Computed values

## Ag<sub>8</sub>Co (I4/mmm)
HSE12 results
remark: not the ground state
calculated energy band gap: 0.00 eV

## Y3Pd2Mg (P4/mmm)
SG4 results
near-Fermi-level density of states (DOS, window half-width ≈ 0.2 eV): 0.691 states/eV per atom

## Ag<sub>3</sub>ClI<sub>2</sub> (Imm2)
PET-MAD-S 1.6 (machine-learned potential) results
bulk modulus B<sub>0</sub>: 23 GPa

## ScCu3O6 (Cmmm)
r2SCAN results
near-Fermi-level density of states (DOS, window half-width ≈ 0.2 eV): 0.653 states/eV per atom

## cubic Heusler Mn<sub>3</sub>Ga, P = 4 GPa
BEEF-vdW results
near-Fermi-level density of states (DOS, window half-width ≈ 0.2 eV): 1.073 states/eV per atom
average band velocity magnitude at E<sub>F</sub>: 1.456 10⁵ m/s
spin polarization P close to the Fermi level: 47.39 %
maximum local spin moment: 2.592 Bohr magnetons
experiment: Mn3Ga (D0_22, I4/mmm) at ambient pressure: ordered moment 3.29 μB (for Mn, 2b site, total magnitude, tilted 21 deg from c-axis, neutron diffraction)

## KAlTe<sub>2</sub> (I4/mcm)
SCAN+rVV10 results
average volume per atom: 31.9 Å³/atom

## Hf4ZrS6Se4 (P3m1), at 0.5 GPa
GLLB-SC results
conduction-band effective mass: 0.64 m_e

## rock-salt ScN (Fm-3m), -0.75% biaxial strain in the (110) plane
r2SCAN results
strain energy: 2.014 meV atom⁻¹
avg. in-plane stress (+ = tension): -3.831 GPa

## lithium hexafluoroplumbate (P-31m)
PBEsol results
a-axis lattice constant: 5.031 angstrom
c: 4.671 angstrom
density: 5.435 g/cc
mean nearest-neighbor separation: 2.014 angstrom
experiment: a = 5.011 Å (293 K, powder X-ray diffraction)

## TiCu<sub>2</sub>Al (P6<sub>3</sub>/mmc)
r2SCAN results
a-axis lattice constant: 4.108 angstrom
c: 7.596 angstrom
density: 6.041 g/cc
mean nearest-neighbor separation: 2.485 angstrom
minimum distance from Al to its nearest neighbors: 2.466 angstrom
longest Al–X distance (X = first-shell neighbor): 2.466 angstrom

## Sc2Au2Cd3 (C2/m)
r2SCAN results
near-Fermi-level density of states (DOS, window half-width ≈ 0.2 eV): 0.434 states/eV per atom

## In3Al2N3As2 (Cm)
WC results
remark: doubtful: it includes the strain energy of another functional's geometry
formation energy: -0.28 eV per atom